Computed values

crystal & symmetry & case & method & remark & result & measured \\
\hline
TiSnGe2O8 & Imm2 & - & r2SCAN & doubtful: two programs disagree under PBEsol & mean lattice thermal conductivity at 300 K 12.02 W/(m K); mean lattice thermal conductivity at 300 K with a single isotope of each element 12.24 W/(m K) & - \\
MgZn2C3N6 & C2/m, No. 12 & - & PET-OMat-S (machine-learned potential) & - & mean lattice thermal conductivity at 300 K 3.197 W/(m K); mean lattice thermal conductivity at 300 K with a single isotope of each element 3.207 W/(m K) & - \\
ZnO & F-43m & - & PBEsol & - & mean lattice thermal conductivity at 300 K 51.18 W/(m K); mean lattice thermal conductivity at 300 K with a single isotope of each element 57.49 W/(m K) & ZnO (P63mc): thermal conductivity = 0.6 W/(cm K) \\
InGaN2 & P3m1 & - & PET-OMAD-S (machine-learned potential) & - & mean lattice thermal conductivity at 300 K 72.53 W/(m K); lattice thermal conductivity across the c axis at 300 K 76.30 W/(m K); lattice thermal conductivity along the c axis at 300 K 64.98 W/(m K); mean lattice thermal conductivity at 300 K with a single isotope of each element 75.68 W/(m K) & - \\
Ga2Te5 & I4/m & - & PET-OMAD-S+D3(BJ) (machine-learned potential) & - & mean lattice thermal conductivity at 300 K 2.986 W/(m K); lattice thermal conductivity across the c axis at 300 K 2.882 W/(m K); lattice thermal conductivity along the c axis at 300 K 3.192 W/(m K); mean lattice thermal conductivity at 300 K with a single isotope of each element 3.044 W/(m K) & - \\
GeSi2 & Imma, No. 74 & -1% uniaxial strain along [010] & PET-OMat-S (machine-learned potential) & - & mean lattice thermal conductivity at 300 K 49.96 W/(m K); mean lattice thermal conductivity at 300 K with a single isotope of each element 55.74 W/(m K) & - \\
Be3CdSe4 & P-43m, No. 215 & - & PET-OMat-S+D3(BJ) (machine-learned potential) & - & mean lattice thermal conductivity at 300 K 11.87 W/(m K); mean lattice thermal conductivity at 300 K with a single isotope of each element 12.76 W/(m K) & - \\
MgZnHfO4 & Imma, No. 74 & - & r2SCAN & doubtful: two programs disagree under PBEsol & mean lattice thermal conductivity at 300 K 12.07 W/(m K); mean lattice thermal conductivity at 300 K with a single isotope of each element 12.21 W/(m K) & - \\
ScCu2AlO4 & P-3m1, No. 164 & - & PBEsol & doubtful & mean lattice thermal conductivity at 300 K 14.02 W/(m K); lattice thermal conductivity along the c axis at 300 K 19.49 W/(m K); mean lattice thermal conductivity at 300 K with a single isotope of each element 14.17 W/(m K) & - \\
SrAl2C2 & P-3m1 & +1% biaxial strain in the (0001) plane & PET-OMat-S (machine-learned potential) & - & mean lattice thermal conductivity at 300 K 16.20 W/(m K); lattice thermal conductivity across the c axis at 300 K 18.96 W/(m K); lattice thermal conductivity along the c axis at 300 K 10.67 W/(m K); mean lattice thermal conductivity at 300 K with a single isotope of each element 16.39 W/(m K) & - \\
SnHfO3 & R3m, No. 160 & - & r2SCAN & - & mean lattice thermal conductivity at 300 K 6.406 W/(m K); lattice thermal conductivity across the c axis at 300 K 6.960 W/(m K); lattice thermal conductivity along the c axis at 300 K 5.298 W/(m K); mean lattice thermal conductivity at 300 K with a single isotope of each element 6.473 W/(m K) & - \\
LiYSe2 & R-3m, No. 166 & - & PET-OMAD-S (machine-learned potential) & - & mean lattice thermal conductivity at 300 K 2.344 W/(m K); lattice thermal conductivity across the c axis at 300 K 2.883 W/(m K); lattice thermal conductivity along the c axis at 300 K 1.264 W/(m K); mean lattice thermal conductivity at 300 K with a single isotope of each element 2.371 W/(m K) & - \\
Cd2SeS & P3m1 & 3 + 3 superlattice & PET-MAD-S 1.6+D3(BJ) (machine-learned potential) & doubtful: the k-mesh, or the interpolation on it, may be too coarse & mean lattice thermal conductivity at 300 K 4.479 W/(m K); lattice thermal conductivity along the c axis at 300 K 4.072 W/(m K); mean lattice thermal conductivity at 300 K with a single isotope of each element 4.595 W/(m K) & - \\
SiSSe & Cmmm, No. 65 & at 4 GPa & rev-vdW-DF2 & doubtful & mean lattice thermal conductivity at 300 K 9.409 W/(m K); mean lattice thermal conductivity at 300 K with a single isotope of each element 9.865 W/(m K) & - \\
wurtzite CdSe & P63mc & - & PBEsol & - & mean lattice thermal conductivity at 300 K 7.902 W/(m K); lattice thermal conductivity across the c axis at 300 K 7.693 W/(m K); lattice thermal conductivity along the c axis at 300 K 8.320 W/(m K); mean lattice thermal conductivity at 300 K with a single isotope of each element 8.116 W/(m K) & thermal conductivity = 0.09 W/(cm K) (hexagonal), thermal conductivity = 6.2 W/(m K) (hexagonal, point group 6mm, single crystal, in the basal plane, 293 K), thermal conductivity = 6.9 W/(m K) (hexagonal, point group 6mm, single crystal, along c, 293 K) \\
wurtzite beryllium oxide & P63mc, No. 186 & - & r2SCAN & - & mean lattice thermal conductivity at 300 K 375.1 W/(m K); lattice thermal conductivity across the c axis at 300 K 377.0 W/(m K); lattice thermal conductivity along the c axis at 300 K 371.3 W/(m K); mean lattice thermal conductivity at 300 K with a single isotope of each element 383.9 W/(m K) & thermal conductivity = 250 W/(m K) (wurtzite, ceramic), thermal conductivity = 370 W/(m K) (bromellite, in the basal plane), thermal conductivity = 260 W/(m K) (ceramic, 293 K) \\
ScAuO2 & P63/mmc, No. 194 & - & PET-OMat-S (machine-learned potential) & - & mean lattice thermal conductivity at 300 K 14.60 W/(m K); lattice thermal conductivity across the c axis at 300 K 11.82 W/(m K); lattice thermal conductivity along the c axis at 300 K 20.17 W/(m K); mean lattice thermal conductivity at 300 K with a single isotope of each element 14.61 W/(m K) & - \\
MgCd2S3 & I-4m2, No. 119 & - & PET-OMAD-S (machine-learned potential) & - & mean lattice thermal conductivity at 300 K 9.033 W/(m K); lattice thermal conductivity across the c axis at 300 K 9.725 W/(m K); mean lattice thermal conductivity at 300 K with a single isotope of each element 9.285 W/(m K) & - \\
chalcopyrite-type CuPN2 & - & +1.5% uniaxial strain along [110] & PET-OMat-S (machine-learned potential) & - & mean lattice thermal conductivity at 300 K 7.984 W/(m K); lattice thermal conductivity across the c axis at 300 K 6.932 W/(m K); lattice thermal conductivity along the c axis at 300 K 10.09 W/(m K); mean lattice thermal conductivity at 300 K with a single isotope of each element 8.007 W/(m K) & - \\
aluminum arsenide (AlAs) & - & +0.75% biaxial strain in the (001) plane & PET-OMat-S (machine-learned potential) & - & mean lattice thermal conductivity at 300 K 73.16 W/(m K); lattice thermal conductivity across the c axis at 300 K 73.56 W/(m K); lattice thermal conductivity along the c axis at 300 K 72.35 W/(m K); mean lattice thermal conductivity at 300 K with a single isotope of each element 73.16 W/(m K) & unstrained AlAs (F-43m): thermal conductivity = 0.8 W/(cm K) (300 K), thermal conductivity = 84 W/(m K) (bulk, approximate value); unstrained AlAs (zincblende, F-43m): thermal conductivity = 0.91 W/(cm K) (300 K) \\
Cu2O & Pn-3m & - & PET-MAD-S 1.6 (machine-learned potential) & - & mean lattice thermal conductivity at 300 K 4.400 W/(m K); mean lattice thermal conductivity at 300 K with a single isotope of each element 4.465 W/(m K) & thermal conductivity = 5.58 W/(m K) (299.6 K, 99.96% pure, large single crystal) \\
zinc telluride (ZnTe) & - & -0.5% biaxial strain in the (001) plane & PBEsol & - & mean lattice thermal conductivity at 300 K 22.43 W/(m K); lattice thermal conductivity across the c axis at 300 K 22.33 W/(m K); lattice thermal conductivity along the c axis at 300 K 22.63 W/(m K); mean lattice thermal conductivity at 300 K with a single isotope of each element 23.67 W/(m K) & unstrained ZnTe (F-43m): thermal conductivity = 18 W/(m K) (300 K); unstrained ZnTe (cubic, F-43m): thermal conductivity = 0.18 W/(cm K) (300 K) \\
ordered Ga0.2Al0.8N & I4/m, No. 87 & - & PBEsol & doubtful: two programs disagree under PBEsol & mean lattice thermal conductivity at 300 K 28.03 W/(m K); lattice thermal conductivity across the c axis at 300 K 28.37 W/(m K); lattice thermal conductivity along the c axis at 300 K 27.34 W/(m K); mean lattice thermal conductivity at 300 K with a single isotope of each element 28.20 W/(m K) & - \\
silicon (Si) & Ia-3, No. 206 & -2% biaxial strain in the (001) plane & PET-OMat-S (machine-learned potential) & metallic, and in good metals electrons carry most of the heat; the lattice part leaves out scattering by electrons, so may be too high & mean lattice thermal conductivity at 300 K 22.73 W/(m K); mean lattice thermal conductivity at 300 K with a single isotope of each element 23.21 W/(m K) & unstrained Si (Ia-3): thermal conductivity = 20 W/(m K) (polycrystal, 300 K, measured total) \\